First-principles data

Mo3WTe8 (Pmm2) by optB88-vdW => calculated largest eigenvalue gap in the neighborhood of the Fermi level 0.797 eV, calculated E_gap (HOMO-LUMO) 0.797 eV
KNbO3 (P4mm), neutral K vacancy, 30-atom cell by r²SCAN+D3(BJ) => calculated largest eigenvalue gap in the neighborhood of the Fermi level 1.942 eV, calculated E_gap (HOMO-LUMO) 0.000 eV
Cu2InAlO4 (P-3m1), neutral Cu-on-In antisite, 32-atom cell by DFT-PBE => calculated largest eigenvalue gap in the neighborhood of the Fermi level 0.815 eV, calculated E_gap (HOMO-LUMO) 0.000 eV
zinc telluride (P6422), point defect Bi_{Te}, 1 in 12 by SCAN => calculated largest eigenvalue gap in the neighborhood of the Fermi level 0.451 eV, calculated E_gap (HOMO-LUMO) 0.000 eV; vs expt.: undoped ZnTe (sphalerite, F-43m): band gap = 2.25 eV (at Γ)
lead zirconate titanate 50/50 (P4mm) by DFT-HSE06 => calculated largest eigenvalue gap in the neighborhood of the Fermi level 3.655 eV, calculated E_gap (HOMO-LUMO) 3.655 eV
Ga2InAlO6 (R3), neutral point defect O_{i}, 40-atom cell by DFT-PBEsol => calculated largest eigenvalue gap in the neighborhood of the Fermi level 2.097 eV, calculated E_gap (HOMO-LUMO) 2.097 eV
SiGe (I-4m2), point defect As_{Ge} (next to 2 Ge and 2 Si), 6.67% As by DFT-PBE => calculated largest eigenvalue gap in the neighborhood of the Fermi level 0.542 eV, calculated E_gap (HOMO-LUMO) 0.000 eV; vs expt.: Si0.5Ge0.5 (alloy, amorphous): optical gap = 1.45 eV (film, hydrogenated a-Si,Ge:H, about 50 at.% Ge, glow discharge, Tauc plot)
Ge3Si3N8 (P-6) by RPBE+D3(BJ) => calculated largest eigenvalue gap in the neighborhood of the Fermi level 3.370 eV, calculated E_gap (HOMO-LUMO) 3.370 eV
WSSe (P-3m1) by MS2 => calculated largest eigenvalue gap in the neighborhood of the Fermi level 0.970 eV, calculated E_gap (HOMO-LUMO) 0.970 eV; vs expt.: WSSe (P3m1): optical gap = 1.9 eV (film, 1 layer, 0 K, photoluminescence)
aluminium nitride (F-43m), point defect Ge_{Al}, 1 in 27 by HSE03 => calculated largest eigenvalue gap in the neighborhood of the Fermi level 4.232 eV, calculated E_gap (HOMO-LUMO) 0.000 eV; vs expt.: undoped AlN (zinc blende, F-43m): band gap = 5.34 eV (indirect)
germanium disulphide (I-42d), neutral point defect V_{Ge}, 24-atom cell by HSE06@PBE => calculated largest eigenvalue gap in the neighborhood of the Fermi level 2.606 eV, calculated E_gap (HOMO-LUMO) 2.606 eV; vs expt.: undoped GeS2 (amorphous): optical gap = 3.07 eV
ZrHfBr8 (P2) by r²SCAN+D3(BJ) => calculated largest eigenvalue gap in the neighborhood of the Fermi level 3.135 eV, calculated E_gap (HOMO-LUMO) 3.135 eV
PbBi2ZrO6 (R3), neutral Pb-on-Bi antisite (site 2 of 2), 30-atom cell by DFT-r2SCAN => calculated largest eigenvalue gap in the neighborhood of the Fermi level 1.753 eV, calculated E_gap (HOMO-LUMO) 0.196 eV
Al2PCl2Br (P2/m) by PBE+D3(BJ) => calculated largest eigenvalue gap in the neighborhood of the Fermi level 1.926 eV, calculated E_gap (HOMO-LUMO) 1.926 eV
GeSiO4 (P21/c) by DFT-r2SCAN => calculated largest eigenvalue gap in the neighborhood of the Fermi level 3.415 eV, calculated E_gap (HOMO-LUMO) 3.415 eV
Zn7MgO8 (Amm2), point defect Ga_{Zn} (site 3 of 4), 1 in 14 by revPBE => calculated largest eigenvalue gap in the neighborhood of the Fermi level 1.140 eV, calculated E_gap (HOMO-LUMO) 0.000 eV
Al5InN6 (Cm), point defect Pb_{Al} (site 4 of 5), 1 in 10 by DFT (LDA) => calculated largest eigenvalue gap in the neighborhood of the Fermi level 1.479 eV, calculated E_gap (HOMO-LUMO) 0.000 eV
Zn3Mg2S5 (Cm), point defect N_{S} (site 1 of 5), 1 in 15 by DFT-PBEsol (remark: doubtful: the moment doesn't fit the electron count, so bands are partly filled on this k-mesh) => calculated largest eigenvalue gap in the neighborhood of the Fermi level 2.288 eV, calculated E_gap (HOMO-LUMO) 0.000 eV
GeSb2Se2Te2 (R3m) by DFT (LDA) => calculated largest eigenvalue gap in the neighborhood of the Fermi level 0.223 eV, calculated E_gap (HOMO-LUMO) 0.223 eV
alpha-quartz germanium(IV) oxide, point defect Al_{Ge}, 16.7% Al by LAK => calculated largest eigenvalue gap in the neighborhood of the Fermi level 3.482 eV, calculated E_gap (HOMO-LUMO) 0.538 eV; vs expt.: undoped GeO2 (hexagonal, quartz type, P3121): band gap = 6.6 eV
Ge2SSe, isolated sheet, under -1.2% of biaxial strain in its plane by HSEsol => calculated largest eigenvalue gap in the neighborhood of the Fermi level 1.579 eV, calculated E_gap (HOMO-LUMO) 1.579 eV
Mg3CdZn2O6 (P3m1), N substituting for O (next to 3 Cd and 1 Mg), 4.17% N by DFT-HSE06 => calculated largest eigenvalue gap in the neighborhood of the Fermi level 0.846 eV, calculated E_gap (HOMO-LUMO) 0.000 eV, total spin moment per cell 1 μ_B, largest local spin magnetic moment μ_spin 0.541 μ_B
GeSiCSn (Pmn21) by r²SCANh => calculated largest eigenvalue gap in the neighborhood of the Fermi level 0.787 eV, calculated E_gap (HOMO-LUMO) 0.787 eV
C3Si2 (R3m) by DFT-PBE => calculated largest eigenvalue gap in the neighborhood of the Fermi level 0.303 eV, calculated E_gap (HOMO-LUMO) 0.303 eV